In experiments on unstrained NdAlGe (tetragonal LaPtSi type, I41md), the ordered moment is 3.03 μB (for Nd, 1.5 K, single crystal neutron diffraction).
Task: estimate the LDA result for NdAlGe (space group I41md) (+2.4% biaxial (001) strain at constant perpendicular cell length).
Answer: density of states within about 0.2 eV of the Fermi level 4.200 states/eV per atom, spin polarisation near the Fermi level 92.44 %, largest spin moment on one atom 3.111 μB, energy relative to the unstrained cell 12.07 meV/atom and mean in-plane stress, positive in tension 3.403 GPa

Task: estimate the LDA result for CdAg2Sn (space group F-43m) (remark: doubtful).
Answer: density of states within about 0.2 eV of the Fermi level 0.349 states/eV per atom

Task: estimate the r²SCAN result for MnCo3PbSn3 (space group R3).
Answer: density of states within about 0.2 eV of the Fermi level 0.572 states/eV per atom, spin polarisation near the Fermi level -34.49 % and largest spin moment on one atom 3.427 μB

Task: estimate the revPBE result for ZrN (space group P63/mmc).
Answer: density of states within about 0.2 eV of the Fermi level 0.264 states/eV per atom

Task: estimate the GGA-PBEsol result for BaCrSb2 (space group I4/mmm) (remark: not the ground state).
Answer: density of states within about 0.2 eV of the Fermi level 0.531 states/eV per atom, spin polarisation near the Fermi level 70.92 % and largest spin moment on one atom 3.619 μB

Task: estimate the optB86b-vdW result for ordered Zr0.5Ti0.5Si2 (space group F222) (biaxially strained by +0.8% in the (010) plane).
Answer: density of states within about 0.2 eV of the Fermi level 0.363 states/eV per atom, energy relative to the unstrained cell 2.212 meV/atom and mean in-plane stress, positive in tension 2.960 GPa

Task: estimate the r²SCAN result for TiMo3 (space group Pm-3n).
Answer: density of states within about 0.2 eV of the Fermi level 0.868 states/eV per atom

Task: estimate the GGA-PBE result for W4Ag (space group I4/mmm).
Answer: density of states within about 0.2 eV of the Fermi level 0.890 states/eV per atom